Computed values

TPSS predicts that tetragonal AgBrSrTe (P4/nmm) has a hole effective mass (harmonic mean over directions) of 0.597 mₑ. PBEsol gives Cu2NiSn (R3m) (at 7.5 GPa) a computed electronic band gap of 0.00 eV. r2SCAN predicts that monoclinic AgBi2SnTe4 (P2/m) has a computed electronic band gap of 0.00 eV. MS-PBEl gives tetragonal AuCu2In8Ni (I4/mmm) (remark: doubtful) an electronic DOS in a window of about ±0.4 eV centered on the Fermi energy of 0.374 states/eV per atom. PBEsol predicts that Pb3Zn2SeTe4 (R3m) has a unit-cell edge length a of 4.256 Å, a unit-cell edge length c of 53.20 Å, a mass density of 8.010 g cm⁻³ and a mean distance to the closest neighbouring atom of 2.980 Å. BLYP predicts that trigonal CdO2S2Sr2Zn (P3m1) has a volume of 21.7 Å³/atom. PBEsol+DMFT gives cubic Fe4GaIn3Ir8 (Pm-3m) a largest long-lived d-shell local moment in the paramagnetic state of 2.989 μ_B and a largest instantaneous d-electron local moment of 3.105 μ_B. PBEsol predicts that tetragonal Al2Te4Zn (P-42m) has an elastic stiffness coefficient c33 of 56.49 GPa, an elastic stiffness coefficient c44 of 28.29 GPa, a VRH Poisson's ratio of 0.260, a vL (polycrystal) of 3.658 km/s, a vt (polycrystal) of 2.083 km/s and an elastic-constant Debye temperature TD of 222.4 K. r2SCAN predicts that trigonal GeMg2S4 (P-3m1) (in the Mg2SiS4 lattice) has a mean distance to the closest neighbouring atom of 2.302 Å and an average of the 4 shortest interatomic distances from the Ge site of 2.217 Å. HSE06 predicts that monoclinic Au6MnTa (C2/m) has an electronic DOS in a window of about ±0.2 eV centered on the Fermi energy of 0.308 states/eV per atom, a spin polarisation near the Fermi level of -10.13 % and a largest on-site spin moment of 4.609 μ_B. HSE06 gives orthorhombic Br2Cl2Cs2F2Ge (Fmmm) a volume of 31.6 Å³/atom. HSE06 predicts that monoclinic Al7As7InP (Cm) (under biaxial strain of -3% in the (100) plane) has a computed min. direct gap of 1.790 eV. HSE06+D3(BJ) predicts that orthorhombic HSScSe (Cmc2_1) (remark: doubtful: the result may have an error that comes from the set-up or the analysis) has an optical transition energy (median) of 6.055 eV. r2SCAN+rVV10 predicts that triclinic C12H24N2S2 (P-1) has a computed electronic band gap of 2.11 eV. r2SCAN+rVV10 predicts that In8Se3 (R-3m) has an electronic DOS in a window of about ±0.4 eV centered on the Fermi energy of 0.387 states/eV per atom. HSE06+D3(BJ) predicts that triclinic C18H15IF3NO (P1) has a computed electronic band gap of 4.45 eV. PBEsol+DMFT gives orthorhombic CoPt2W (Cmcm) (pressure: 6 GPa) a largest long-lived d-shell local moment in the paramagnetic state of 0.374 μ_B, a largest instantaneous d-electron local moment of 1.490 μ_B and a quasi-particle mass in units of the bare band mass of 1.339. HSE06 gives cubic Fe4HfPd (F-43m) a lowest zone-center optical phonon frequency (negative if imaginary) of 103.9 cm^-1. LDA gives LiO2 (Pnnm) a volume of 7.9 Å³/atom. Experiment gives LiO2 (Pnnm) a volume of 9.61 Å³/atom (diffraction). r2SCAN+rVV10 gives C7H5NO5 (P-1) (+1.6% biaxial strain in the (100) plane) a volume of 9.5 Å³/atom. Measurements on unstrained C7H5NO5 (P-1) find a volume of 9.91 Å³/atom (120 K, diffraction). MACE-MPA-0 (machine-learned potential) predicts that Ta3WSi2C6 (P3m1) (remark: without LO-TO splitting) has a highest-frequency Γ mode without LO–TO splitting of 622 cm^-1. PBEsol+DMFT predicts that tetragonal Mn2Se4Sn (I-42m) has a largest long-lived d-shell local moment in the paramagnetic state of 4.708 μ_B and a largest instantaneous d-electron local moment of 4.739 μ_B. WC predicts that orthorhombic CaInSn4 (Immm) has an electronic DOS in a window of about ±0.2 eV centered on the Fermi energy of 0.472 states/eV per atom. MACE-MPA-0 (machine-learned potential) gives tetragonal CoGaNi6 (P4/mmm) a polycrystalline shear modulus in the Voigt-Reuss-Hill approximation of 90.56 GPa, a VRH Young's modulus of 235.1 GPa, an elastic stiffness coefficient c11 of 275.2 GPa, an elastic stiffness coefficient c12 of 155.2 GPa, an elastic stiffness coefficient c13 of 156.5 GPa and an elastic stiffness coefficient c33 of 260.3 GPa. HSE06 predicts that FrKLuAgCl6 (F-43m) has an enthalpy of formation of -1.94 eV atom⁻¹. rev-vdW-DF2 gives Al2InGaSe2S2 (P1) (remark: doubtful: it relaxed to a cell whose proportions differ from the given one's by over 8%) a hole effective mass (harmonic mean over directions) of 0.393 mₑ and a relative energy taking the Cm atomic ordering with 0% unlike-species pairs as zero of -4.280 meV/atom. PBEsol gives tetragonal AuCCoLa2 (P4/mmm) an enthalpy of formation of -0.44 eV atom⁻¹. rev-vdW-DF2 gives hexagonal Nb2Se8TaW (P-6m2) an enthalpy of formation of -0.76 eV atom⁻¹. r2SCAN gives orthorhombic CoNi2 (Cmcm) an enthalpy of formation of -0.01 eV atom⁻¹. MACE-MPA-0+D3(BJ) (machine-learned potential) predicts that monoclinic Mg2O4S (P2/c) has a polycrystalline shear modulus in the Voigt-Reuss-Hill approximation of 25.21 GPa, a VRH Young's modulus of 63.48 GPa, a VRH Poisson's ratio of 0.259, a vL (polycrystal) of 5.746 km/s, a vt (polycrystal) of 3.277 km/s and an elastic-constant Debye temperature TD of 443.4 K. optB86b-vdW gives tetragonal CHfNZr (P4mm) a volume of 12.2 Å³/atom. PBEsol gives tetragonal OSmSn (P4/nmm) a B0 of 49 GPa.